r2SCAN+rVV10 gives TaInTl2Cl8 (P2/m, monoclinic) a V/N of 31 Å3/atom.
r2SCAN+rVV10 gives a random alloy of Cd0.75Rh0.25Se (P63mc) (remark: The cell didn't keep the structure that is given, since its atoms lie 0.40 Å (rms) from their sites, so its values are those of a distorted form; One of its two starts of the spins gave no result, and may have been far lower, so its energies are only upper limits) a V/N of 26 Å3/atom.
DFT-r2SCAN predicts that a random substitutional alloy of La2MgRh0.25Ti0.75O6 (P21/c, monoclinic) has a V/N of 12 Å3/atom.
r2SCAN+rVV10 gives a random alloy of Cd0.375Zn0.625GeAs2 (I-42d) a V/N of 23 Å3/atom.
DFT-r2SCAN predicts that a random substitutional alloy of ZrPd0.25Ir0.75Ge (Pnma, orthorhombic) has a V/N of 17 Å3/atom.
DFT-r2SCAN gives minium (Pb3O4) a V/N of 19 Å3/atom. Measurements on it find a volume of 18.20 Å³/atom (293 K, diffraction).
r2SCAN+rVV10 predicts that MnF5 (Pnma, orthorhombic) has a V/N of 13 Å3/atom.
DFT-r2SCAN gives a random substitutional alloy of Si0.333Ge2.667N4 (P63/m, hexagonal) a V/N of 12 Å3/atom.